formula	space group	system	method	volume [Å^3/atom]	experiment
Ga$_3$NAs$_2$	P3m1, no. 156	-	r2SCAN	18.8	-
Ta$_5$Mn$_4$Ir	P4/mmm, no. 123	+1.2% uniaxial strain along [110]	PBEsol	14.3	-
LaSc3As4S4	Pm	-	r2SCAN	21.0	-
HgCr$_2$O$_4$	I4$_1$/amd, no. 141	-1% biaxial strain in the (100) plane	PBEsol	11.4	unstrained HgCr2O4 (Fd-3m): volume = 11.53 Å³/atom (293 K, diffraction)
SrCaSn$_2$O$_6$	P4/mmm, no. 123	-	MACE-MPA-0 (machine-learned potential)	13.7	-
TlSe-type TlS	-	-	BLYP	31.3	volume = 25.76 Å³/atom (diffraction)
C$_8$H$_7$SbTe$_2$	P2$_1$, no. 4	-1.5% biaxial strain in the (001) plane	rVV10	14.0	-
Zr$_4$PtIn$_3$	P4/mmm, no. 123	-	HSE06	20.9	-
SnPAs$_2$	R3m, no. 160	-	r2SCAN+rVV10	22.8	-
Co$_2$NiGa$_3$	P4/mmm, no. 123	-	OFR2	11.5	-
K$_2$HgSiTe$_4$	I$\bar{4}$2m, no. 121	-	PBEsol	32.0	-
Ba$_2$CdAs$_2$	Ibam, no. 72	-	r2SCAN	32.9	Ba2CdAs2 (Cmc21): volume = 32.18 Å³/atom (150 K, diffraction)